Computed values

Compound, Space group, Case, experiment, Functional, Remark, Result
Ca1 Mg2 Sb2, #164, "(10-11) facet, 10.6 Å film", -, DFT (r2SCAN), -, γ_surf 0.8 J/m²
In1 Sb1 Se1 Te2, #160, "free-standing 2D crystal, 2 layers", -, DFT (PBEsol), doubtful, E_vac − E_CBM 4.4 eV
ordered In0.5Ga0.5N, #122, "Cd at the Ga position, 1 in 8", -, DFT (PBEsol), -, ΔE_sub 3.5 eV
C1 Ge2 Si3, #119, "(100) facet, 7.2 Å film", -, DFT (PBEsol), -, γ_surf 1.0 J/m²
α-quartz silica, -, "(0001) facet, 11.0 Å film", "bulk SiO2 (α-quartz, P3121): band gap 8.9 eV", DFT (LDA), -, calculated bandgap energy 3.6 eV
Co1 Ni1 Pt2 Si2, #160, -, -, DFT (PBEsol), -, formation energy -0.5 eV per atom
ordered InAl0.5Ga0.5O3, #8, -, -, MACE-MPA-0+D3(BJ) (machine-learned potential), -, polycrystalline transverse sound velocity 3.226 km s⁻¹; Debye temperature (elastic) 465.7 K
WSiC2, P3m1, "(11-20) surface, 4.6 Å film", -, optB86b-vdW, doubtful: it includes the strain energy of another functional's geometry, γ_surf 2.4 J/m²
Ag1 Co2 Ta1, #123, "vanadium at the Ta position, 12.5% V", -, DFT (PBE), -, density of states N(E) averaged over approximately E_F ± 0.4 eV 0.527 states/eV per atom
B3 N1 P2, #44, "(100) facet, 7.5 Å film", -, LAK, doubtful: it includes the strain energy of another functional's geometry, γ_surf 1.2 J/m²
B2 C1 Ni2 Th1, #139, "Fe at the Ni position, 1 in 10", -, r2SCAN+rVV10, -, density of states N(E) averaged over approximately E_F ± 0.4 eV 0.478 states/eV per atom
ordered Hf0.5Zr0.5O2, #88, -, -, DFT (PBE), -, cell volume per atom 11 Å³/atom
In2 N4 Sc1 Y1, #6, "C at the N position (site 5 of 8), 6.25% C", -, DFT (r2SCAN), -, calculated widest band gap in the vicinity of the Fermi level 1.009 eV; calculated E_gap (HOMO-LUMO) 0.000 eV
PbCdSeTe, R3m, "(11-20) surface, 4.3 Å film", -, DFT (r2SCAN), -, γ_surf 0.2 J/m²
R8 silicon, #148, "(10-11) facet, 15.1 Å film, hydrogen-capped", -, DFT (PBE), -, E_vac − E_CBM 4.0 eV
ordered Sr0.5Ca0.5TiO3, #121, -, -, DFT (PBEsol), -, cell volume per atom 11 Å³/atom
ordered Hf0.5Ti0.5Si, #26, "(010) facet, 10.3 Å film", -, DFT (PBE), -, electron work function 3.9 eV
Cu1 Ga1 S1 Se1, #9, "(010) facet, 3.8 Å film", -, DFT (LDA), doubtful: it includes the strain energy of another functional's geometry, γ_surf 0.5 J/m²
NbMn, R-3m, "(10-10) surface, 3.4 Å film", -, DFT (PBE), doubtful, γ_surf 2.0 J/m²
Ge1 Te4 Zr1, #36, "free-standing 2D crystal, 1 layer", -, hybrid DFT (HSE06), -, ionisation energy 5.1 eV
ordered In0.5Ga0.5Se, #140, -, "a = 8.051, c = 6.317 Å (X-ray diffraction)", DFT (PBEsol), -, a-axis length 7.906 Å; c 6.282 Å; calculated density 5.795 g/cm^3; ⟨d_NN⟩ 2.613 Å; average bond length from Se to its 2 closest atoms 2.437 Å
Ca1 Nb2 O8 Zr1, #5, "neutral vacant O site (site 3 of 4), 24-atom cell", -, HSE06@PBE, -, calculated widest band gap in the vicinity of the Fermi level 3.377 eV; calculated E_gap (HOMO-LUMO) 1.580 eV
ordered Ga0.4In0.2Al0.4N, #8, -, -, DFT (PBEsol), -, a-axis length 5.187 Å; lattice parameter b 2.995 Å; c 12.45 Å; calculated density 6.561 g/cm^3; ⟨d_NN⟩ 2.099 Å; average bond length from In to its 6 closest atoms 2.260 Å
ordered AlP0.5As0.5, #160, "(11-20) facet, 4.0 Å film", -, SevenNet-l3i5 (machine-learned potential), -, γ_surf 0.7 J/m²
ordered Sc0.6In0.2Al0.2N, #107, -, -, DFT (PBEsol), without LO-TO splitting, maximum zone-center phonon frequency (no LO-TO splitting) 764 cm-1
ordered Sn2.5Ge0.5C2, #160, "(11-20) facet, 7.5 Å film", -, DFT (LDA), doubtful: it includes the strain energy of another functional's geometry, γ_surf 1.3 J/m²
cuprostibite (dicopper antimonide), -, "Pb at the Sb position, 25% Pb", -, DFT (PBEsol), -, density of states N(E) averaged over approximately E_F ± 0.4 eV 0.301 states/eV per atom
ordered Ta0.25Nb0.75C, #187, -, -, DFT (PBEsol), -, density of states N(E) averaged over approximately E_F ± 0.4 eV 0.394 states/eV per atom
WS2 (tungsten disulfide), #194, "neutral Li in an interstitial position, 24-atom cell, W-rich", -, PBE+D3(BJ), -, formation energy E_f -0.4 eV
bismuthinite (bismuth sulfide), -, "free-standing 2D crystal, 1 layer", -, r2SCAN+D3(BJ), -, ionisation energy 6.1 eV
Ir2ZnSi2, P-3m1, -, -, rev-vdW-DF2, -, calculated bandgap energy 0.0 eV
As1 Ga3 Sb2, #44, "(100) facet, 8.6 Å film", -, DFT (PBE), -, "calculated direct gap E_g,dir 0.960 eV"